Simulation summary

Compound; Symmetry; Theory; Remark; Bulk modulus [GPa]; measured
Cd4Se2STe; Pmm2; PBE; -; 44; -
Fe3PtNi2; C2/m; MACE-MPA-0 (machine-learned potential); -; 180; -
γ-copper monoiodide; F-43m; WC; -; 53; bulk modulus = 36.6 GPa (powder, high-pressure neutron diffraction)
Hf5N8Si; R-3m; SevenNet-l3i5 (machine-learned potential); -; 204; -
ordered PbZr0.5Ti0.5O3; Pmm2; MACE-MPA-0 (machine-learned potential); doubtful: the cell is unstable against strain in DFT; 64; PbZr0.5Ti0.5O3 (alloy): bulk modulus = 76 GPa (ceramic, sample possibly porous)
Ge2Sb2Se5; P-3m1; rVV10; -; 43; -
Cd2ZnHgSe4; Pc; Stillinger-Weber (force field); -; 57; -
B3Ca2LiMg2N6; Fmmm; PBEsol; -; 99; -
AlN3ScY; C2/c; r2SCAN; -; 194; -
Ge8NbTi2V; C222; SevenNet-l3i5 (machine-learned potential); -; 115; -
Ca2TiSnO6; R3; rigid-ion Morse (force field); -; 143; -
O8PtRu3; Cmmm; PBEsol; -; 278; -
TaNb; Pm-3m; PBEsol; -; 194; -
ordered Al0.6Ga0.4As0.2Sb0.8; Cm; PET-OMAD-S (machine-learned potential); -; 52; -
Zn6P3IBr2; P31m; PBEsol; -; 31; -
Ge2HfO8Sn; I-4m2; MACE-MPA-0 (machine-learned potential); -; 191; -